compound; space group; system; theory; result; lab value
MgFe4Sn6; I-42m, no. 121; (001) facet, 9.5 Å film; BEEF-vdW; vacuum work function 4.61 eV; -
Ti2CoCu; Fm-3m, no. 225; (110) facet, 6.3 Å film; HSE06; calculated bandgap 0.00 eV; -
Rh2Co3Ni; P3m1, no. 156; -; SevenNet-0 (machine-learned potential); volume 12.2 Å³ per atom; -
CoPtGe4; R-3m, no. 166; (11-20) facet, 4.1 Å film; HSE06; vacuum work function 4.51 eV; -
ordered Cd0.4Zn0.6S0.2Te0.8; R3m, no. 160; (11-20) facet, 8.6 Å film; HISS; calculated lowest direct band-gap energy E_dir 2.761 eV; -
Ti5MoZn4; P4/mmm, no. 123; neutral Ti vacancy defect (v_Ti) (site 3 of 3), 40-atom cell; r2SCAN+rVV10+SOC; DOS near E_F (about ±0.4 eV) 0.826 states/eV per atom; -
TaPd3; Pmmn, no. 59; (100) facet, 11.3 Å film; HSE06; vacuum work function 4.72 eV; -
m-lanthanum orthovanadate; -; -; WC; "calculated width of the largest electronic gap close to E_F 3.529 eV; calculated HOMO-LUMO energy gap ΔE_HL 3.529 eV"; band gap 3.4 eV (monoclinic monazite, powder, 300 K, diffuse reflectance)
SiS2; P21/c; In substituting for Si, 12.5% In; rVV10; "total magnetization of the cell 1 μB; largest local spin magnetic moment μ_spin 0.218 μB"; -
ordered Cd0.25Zn0.75S; R3m, no. 160; (11-20) facet, 7.7 Å film; LDA; ionization potential 6.17 eV; -
ordered BeHg0.5Zn0.5TeSe; Cm, no. 8; -; r²SCAN; E_form -0.47 eV/atom; -
ordered Sn0.5Ge0.5Se0.25Te0.75; P-1, no. 2; -; r²SCAN; volume 28.5 Å³ per atom; -